DFT results

At the DFT-r2SCAN level, monoclinic ordered In₀.₅Al₁.₅NP (space group No. 8) (lattice fixed to that of InAl₃N₂As₂) (remark: without LO-TO splitting) shows a highest zone-center phonon of 507 cm⁻¹.
At the DFT-HSE06 level, rhombohedral gold indium selenide AuInSe₂ (space group No. 160) shows a calculated band gap of 0.0 eV.
At the DFT-r2SCAN level, orthorhombic HfTa₂W₃ intermetallic (space group No. 35) (lattice fixed to that of TiTa₂W₃) shows a calculated band gap of 0.0 eV.
According to r²SCAN+D3(BJ)-ATM, CdCN2 (space group R-3m) (+1% biaxial strain in the (0001) plane) has a static dielectric constant of 11.
According to HSEsol, Mn₂AlB₂ MAB phase (biaxial ε∥ = +3%, (001) plane) (remark: doubtful: the run may have ended in a false, metastable or unconverged electronic or spin state) has a density of states within about 0.2 eV of the Fermi level of 0.240 states/eV per atom, a spin polarisation near the Fermi level of -19.14 % and a largest spin moment on one atom of 0.951 μB. Experimentally, unstrained Mn2AlB2 (Cmmm) has an ordered moment of 0.71 μB (for Mn, at 1.6 K, by neutron diffraction).
At the r²SCAN+rVV10 level, rhombohedral In₆NP₄As (space group No. 146) (biaxial ε∥ = -1%, (0001) plane) shows a volume of 23 Å³ per atom.
According to DFT-HSE06, cubic Ni₄InSn₇ intermetallic (space group No. 215) (remark: doubtful) has a density of states within about 0.4 eV of the Fermi level of 0.341 states/eV per atom and an energy of mixing from NiSn2 and NiIn2 in the Fm-3m structure of -16.19 meV/atom.
According to DFT-HSE06, triclinic ordered Mg₀.₅Zn₀.₅SiSb₁.₅P₀.₅ (space group No. 1) has a volume of 26 Å³ per atom.
At the DFT-HSE06 level, orthorhombic Na₂GeBr₂Cl₂ (space group No. 65) shows a highest zone-centre vibration of the computed cell of 205.8 cm⁻¹.
According to r²SCAN+D4, monoclinic In₄Al₂NSb₅ (space group No. 6) has a density of states within about 0.4 eV of the Fermi level of 0.142 states/eV per atom.
At the DFT-PBEsol level, orthorhombic AgCu₂Al intermetallic (space group No. 40) shows a formation energy of -0.1 eV per atom.
At the DFT-HSE06 level, Lu10CuAu (space group I4/mmm) (-1.2% uniaxial strain along [001]) shows a volume of 28 Å³ per atom.
At the DFT-PBEsol level, cubic Sn₃Pb intermetallic (space group No. 221) shows a volume of 27 Å³ per atom.
According to DFT-PBEsol, cubic ZrNbV₄ intermetallic (space group No. 216) (under uniaxial strain of -0.5% in the [111] direction) has a density of states within about 0.2 eV of the Fermi level of 1.716 states/eV per atom, an energy relative to the unstrained cell of 0.049 meV/atom and a uniaxial stress, positive in tension of -0.230 GPa.
According to DFT-HSE06, cubic Ra₂CdSeO₆ (space group No. 225) (lattice fixed to that of Ra₂ZnSeO₆) has a calculated smallest direct gap of 1.938 eV.
At the r²SCAN+rVV10 level, SrCa2Si (space group P4/mmm) shows a volume of 34 Å³ per atom.